Computed values

According to SCAN, NiPtSi4 [P21212] (remark: doubtful: it includes the strain energy of another functional's geometry) has a ΔEf of -0.4 eV/atom.
According to PBEsol, Fe2Co2Al3Si [P4/mmm] (remark: doubtful) has a DOS within ~0.2 eV of EF of 0.812 states/eV per atom.
According to r2SCAN, ZnAl5 [Cmmm] has a cell volume per atom of 16 Å³ per atom.
At the LDA level, Si2S3Se [P1] (P1 ordered phase) (remark: doubtful: it includes the strain energy of another functional's geometry) shows a relative energy E_rel (reference: Cm ordering) of -0.226 meV/atom.
At the WC level, Y2SnTe4 [P1] (Cm ordered phase) (remark: doubtful: it includes the strain energy of another functional's geometry) shows a relative energy E_rel (reference: C2/m ordering) of 0.802 meV/atom.
According to r2SCAN+D4, C2H9N4O4P [Cc] (at 2 GPa) (remark: doubtful) has a me* of 3.75 m₀.
According to r2SCAN, MgSc2GeN4 [I-42m] (under uniaxial strain of -0.5% in the [100] direction) has a cell volume per atom of 13 Å³ per atom.
According to r2SCAN, VGe2 [P6222] (+1.2% biaxial strain in the (11-20) plane) has a DOS within ~0.2 eV of EF of 0.600 states/eV per atom, a total energy per atom referenced to zero strain of 4.376 meV/atom and an average in-plane stress (σxx + σyy)/2 (tensile > 0) of 4.121 GPa.
According to vdW-DF-C09, ZnNbF6 [Fm-3m] (-0.5% biaxial strain in the (001) plane) (remark: doubtful: the average over energy may be far from the value at the Fermi level itself, and can even change the other way) has a DOS within ~0.2 eV of EF of 1.809 states/eV per atom.
According to LDA, arsenic(III) chloride [R-3] (at 4 GPa) (remark: doubtful: it relaxed to a cell whose proportions differ from the given one's by over 8%) has a cell volume per atom of 21 Å³ per atom.
At the rev-vdW-DF2 level, Sn3S5Te [P31m] shows a bulk modulus of 32 GPa.
According to PET-OMAD-S (machine-learned potential), Ge3Si2C [Cm] (at 6 GPa) has a cell volume per atom of 16 Å³ per atom.
At the r2SCAN level, Zr2Ni7 [C2/m] (remark: doubtful: it includes the strain energy of another functional's geometry) shows a ΔEf of -0.4 eV/atom. When it is measured, the formation enthalpy is -366 kJ/mol (by direct synthesis calorimetry).
At the SevenNet-0 (machine-learned potential) level, VNi5 [Cmmm] (under uniaxial strain of -1.5% in the [001] direction) shows a total energy per atom referenced to zero strain of 0.893 meV/atom and a tension-positive uniaxial stress of -1.717 GPa.
At the PET-OMat-S (machine-learned potential) level, Ca3Ni8Cd [R3m] (at 5 GPa) shows a cell volume per atom of 14 Å³ per atom.
At the HSE06 level, Fe2Pd [P-3m1] shows a DOS within ~0.2 eV of EF of 0.384 states/eV per atom, a spin polarization ratio near the Fermi energy of -28.85 % and a maximum spin magnetic moment on a single atom of 3.451 Bohr magnetons.